First-principles data

Task: estimate the PET-MAD-S 1.6+D3(BJ) (machine-learned potential) result for InGa3Se3S in P3m1 (+3% uniaxial strain along [1-100]).
Answer: V/N 25.1 Å3/atom

Q: What does DFT (PBEsol) give for AlN in P6<sub>3</sub>mc, #186 (constrained to the NbN lattice)?
A: The calculated smallest valence-to-conduction band gap at the same k-point is 2.202 eV.
As measured, AlN (F-43m) has a smallest direct gap of 5.93 eV (film, spectroscopic ellipsometry).

Task: estimate the PBE+D3 result for In<sub>2</sub>GaSb<sub>3</sub> in I-4m2, #119.
Answer: V/N 33.8 Å3/atom

Q: What does DFT (PBEsol) give for NbBi<sub>2</sub>O<sub>6</sub> in Pbca, #61?
A: The V/N is 13.5 Å3/atom.
As measured, it has a volume of 13.63 Å³/atom (295 K, diffraction).

Q: What does DFT (PBEsol) give for BN in F-43m (+3% uniaxial strain along [111])?
A: The V/N is 6.0 Å3/atom.
In the lab, unstrained BN (F-43m) shows a volume of 5.91 Å³/atom (diffraction).

Task: estimate the DFT (PBEsol) result for Mg3Si in P63/m (remark: doubtful: the k-mesh, or the interpolation on it, may be too coarse).
Answer: density of states within about 0.2 eV of the Fermi energy 0.371 states/eV per atom

Task: estimate the DFT (PBE) result for NiCuAl in Imm2.
Answer: density of states within about 0.2 eV of the Fermi energy 0.474 states/eV per atom and Fermi-surface average of v<sub>F</sub> 6.218 10⁵ m/s

Q: What does GW (G₀W₀@LDA) give for Sc2GaN3 in P-3m1?
A: The calculated smallest valence-to-conduction band gap at the same k-point is 3.158 eV.